Calculations on Fe$_{2}$O$_{3}$ in Pna2$_{1}$ with r2SCAN+U+rVV10 yield a magnetic moment of 0.0 Bohr magnetons per atom. When Fe2O3 (Pna21) is measured, the saturation moment per atom is 0.09378 μB (nanostructure, 5 K, SQUID magnetometry).
With DFT-r2SCAN, we obtain for K3NaNp2O6 in C2/m a magnetic moment of 0.0 Bohr magnetons per atom.
Calculations on SiSe2 in P21/c with r2SCAN+rVV10 yield a magnetic moment of 0.0 Bohr magnetons per atom.
With r2SCAN+rVV10, we obtain for Gd2SnO4 in Pnma (remark: the magnetic order is undecided) a maximum on-site magnetic moment of 6.86 μB, a magnetization of 0.00 T and a lowest energy among non-FM spin configurations, referenced to FM of -4 meV per magnetic atom.
With r2SCAN+rVV10, we obtain for ZrO(NO3)2 in Pc a calculated smallest direct band-gap energy E$_{g}$,dir of 3.92 eV.
Calculations on YCu2 in Imma with DFT-r2SCAN yield a calculated bandgap energy of 0.0 eV. Experiment gives it a band gap of 0 eV (a metal, no gap).
With r2SCAN+rVV10, we obtain for Bi$_{2}$NiSiS$_{6}$ in P2$_{1}$/c a density of 5.26 g/cm^3, a ΔE vs. competing phases of 41 meV/atom and an energy of cohesion of 3.85 eV/atom.
With DFT-r2SCAN, we obtain for the (1 0 0) surface plane of Mg$_{3}$Co$_{2}$ in P4$_{1}$32 an electron work function of 3.6 eV.